Simulation summary

Experiment gives As2O3 (P21/c) a highest zone-centre phonon of 814 cm⁻¹ (Raman). As2O3 (P21) was studied in r2SCAN+D4 (remark: without LO-TO splitting), where its highest optical phonon frequency at Γ equals 833 cm⁻¹. Hg₃Mo₂O₉ (P2₁/m) was studied in HSE06 (remark: without LO-TO splitting), where its highest optical phonon frequency at Γ equals 1000 cm⁻¹. In experiments on ScVO4 (I41/a), the highest zone-centre phonon is 826.1 cm⁻¹ (powder, Raman). Within r2SCAN, scheelite-type ScVO₄ (I4₁/a) (remark: without LO-TO splitting) is found to have a highest optical phonon frequency at Γ of 839 cm⁻¹. Ca2BeSi2O7 (P-421m) was studied in r2SCAN (remark: without LO-TO splitting), where its highest optical phonon frequency at Γ equals 1016 cm⁻¹. Within r2SCAN, InGa₂AlO₆ (C2/c) (remark: without LO-TO splitting) is found to have a highest optical phonon frequency at Γ of 764 cm⁻¹. Within HSE06, La₈GaAl₇O₂₄ (Pm3̄m) (remark: without LO-TO splitting) is found to have a highest optical phonon frequency at Γ of 810 cm⁻¹. Within r2SCAN, Ca2Fe7O11 (C2/m) (remark: without LO-TO splitting) is found to have a highest optical phonon frequency at Γ of 677 cm⁻¹. Within r2SCAN, Ba2TiSi2O8 (P4bm) (remark: without LO-TO splitting) is found to have a highest optical phonon frequency at Γ of 1036 cm⁻¹. Within r2SCAN, Gd₃FeO₆ (Cmc2₁) (remark: without LO-TO splitting) is found to have a highest optical phonon frequency at Γ of 652 cm⁻¹. Within r2SCAN+rVV10, Rb3As2Cl9 (Pnma) (remark: without LO-TO splitting) is found to have a highest optical phonon frequency at Γ of 335 cm⁻¹. Within r2SCAN, SrCu₂GeS₄ (P3₂21) (remark: without LO-TO splitting) is found to have a highest optical phonon frequency at Γ of 401 cm⁻¹. Zn₂AuAlS₄ (I4̄2m) was studied in r2SCAN (remark: without LO-TO splitting), where its highest optical phonon frequency at Γ equals 454 cm⁻¹. When ZnGa2O4 (Fd-3m) is measured, the highest zone-centre phonon is 706 cm⁻¹ (powder, Raman). spinel ZnGa2O4 (Fd-3m) was studied in r2SCAN (remark: without LO-TO splitting), where its highest optical phonon frequency at Γ equals 709 cm⁻¹. As measured, SrTiO3 (Pm-3m) has a highest zone-centre phonon of 544 cm⁻¹ (cubic perovskite, single crystal, 300 K, infrared ellipsometry). cubic SrTiO₃ (Pm3̄m) was studied in HSE06 (remark: without LO-TO splitting), where its highest optical phonon frequency at Γ equals 536 cm⁻¹. Within r2SCAN, Nd2Si2O7 (P21/c) (remark: without LO-TO splitting) is found to have a highest optical phonon frequency at Γ of 1033 cm⁻¹. CaZrV2O8 (I-4m2) was studied in r2SCAN (remark: without LO-TO splitting), where its highest optical phonon frequency at Γ equals 921 cm⁻¹. β-LaSc3(BO3)4 (R32) was studied in HSE06 (remark: without LO-TO splitting), where its highest optical phonon frequency at Γ equals 1316 cm⁻¹. Ba₆Sc₂Al₄O₁₅ (P2/c) was studied in r2SCAN (remark: without LO-TO splitting), where its highest optical phonon frequency at Γ equals 894 cm⁻¹. Within HSE06, Cd2V2O7 (C2/m) (remark: without LO-TO splitting) is found to have a highest optical phonon frequency at Γ of 957 cm⁻¹. inverse spinel MgIn₂O₄ (Imma) was studied in r2SCAN (remark: without LO-TO splitting), where its highest optical phonon frequency at Γ equals 666 cm⁻¹. Within HSE06, Hf₇TiO₁₆ (P1̄) (remark: without LO-TO splitting) is found to have a highest optical phonon frequency at Γ of 799 cm⁻¹. Within r2SCAN+rVV10, pyrite-type CdSe₂ (remark: without LO-TO splitting) is found to have a highest optical phonon frequency at Γ of 272 cm⁻¹. Within HSE06, Zn₃W₂O₉ (P2₁/m) (remark: without LO-TO splitting) is found to have a highest optical phonon frequency at Γ of 1030 cm⁻¹. Y3ScO6 (Ia-3) was studied in r2SCAN (remark: without LO-TO splitting), where its highest optical phonon frequency at Γ equals 605 cm⁻¹.